Computed values

When TiTa3C4 [Pmmm] (uniaxially strained by -1.5% along [010]) is calculated with PET-MAD-S 1.6 (machine-learned potential), the cell volume per atom is 10.7 Å³/atom.
When BaPd2SbBi [Pmm2] (-2.4% biaxial strain in the (001) plane) is calculated with DFT (PBE), the cell volume per atom is 25.5 Å³/atom.
In experiments on unstrained BaGeF6 (R-3m), the volume is 13.63 Å³/atom (diffraction). When BaGeF6 [R-3m] ((0001)-plane biaxial strain: +0.8%) is calculated with MACE-MPA-0 (machine-learned potential), the cell volume per atom is 14.8 Å³/atom.
Experimentally, MgTe (P63mc) has a volume of 32.42 Å³/atom (diffraction). When MgTe [Fm-3m] is calculated with DFT (PBE), the cell volume per atom is 26.7 Å³/atom.